GGA-PBEsol gives GaHf2N in No. 194 (+0.5% axial strain in the [1-100] direction) (remark: without LO-TO splitting) a highest Γ-point phonon frequency of 550 1/cm.
PET-OMat-S (machine-learned potential) gives BGaP2 in No. 115 (remark: without LO-TO splitting) a highest Γ-point phonon frequency of 662 1/cm.
BEEF-vdW predicts that MoS2Se2V in No. 156 (remark: without LO-TO splitting) has a highest Γ-point phonon frequency of 418 1/cm.
GGA-PBEsol predicts that GeSiC in P3m1 (-1% uniaxial strain along [0001]) (remark: without LO-TO splitting) has a highest Γ-point phonon frequency of 730 1/cm.
GGA-PBEsol predicts that ordered Cd0.75Mg0.25Se in No. 121 (remark: without LO-TO splitting) has a highest Γ-point phonon frequency of 276 1/cm.
HSE gives GaTi3Zn2 in No. 123 (-1.5% (001) biaxial strain) (remark: without LO-TO splitting) a highest Γ-point phonon frequency of 257 1/cm.
HSE predicts that Ga2InZr in No. 119 (remark: without LO-TO splitting) has a highest Γ-point phonon frequency of 222 1/cm.
HSE predicts that calcium orthostannate (Ca2SnO4) in No. 55 (remark: without LO-TO splitting) has a highest Γ-point phonon frequency of 635 1/cm.
HSE predicts that Zn2Sc2Zr in I4/mmm (remark: without LO-TO splitting) has a highest Γ-point phonon frequency of 199 1/cm.
MACE-MPA-0 (machine-learned potential) gives PbSnTe3Zn in No. 44 (using the PbCdSnTe3 cell parameters) (remark: without LO-TO splitting) a highest Γ-point phonon frequency of 131 1/cm.
SevenNet-0 (machine-learned potential) gives CeIrSi3 in I4mm (remark: without LO-TO splitting) a highest Γ-point phonon frequency of 377 1/cm.
r²SCAN gives Cs2F5Zn in No. 123 (+2% (001) biaxial strain) (remark: without LO-TO splitting) a highest Γ-point phonon frequency of 460 1/cm.
SG4 predicts that indium monoxide (InO) in No. 139 (remark: without LO-TO splitting) has a highest Γ-point phonon frequency of 513 1/cm.
r²SCAN predicts that B2FeMn3 in No. 42 (remark: without LO-TO splitting) has a highest Γ-point phonon frequency of 633 1/cm.
GGA-PBEsol predicts that zinc-blende GaSb in F-43m (+0.8% biaxial strain in the (111) plane) (remark: without LO-TO splitting) has a highest Γ-point phonon frequency of 218 1/cm. Experimentally, GaSb (F-43m) has a highest zone-centre phonon of 226 cm⁻¹ (by Raman scattering, on a bulk sample).
GGA-PBEsol predicts that Mg3N4SnSr in No. 8 (remark: without LO-TO splitting) has a highest Γ-point phonon frequency of 698 1/cm.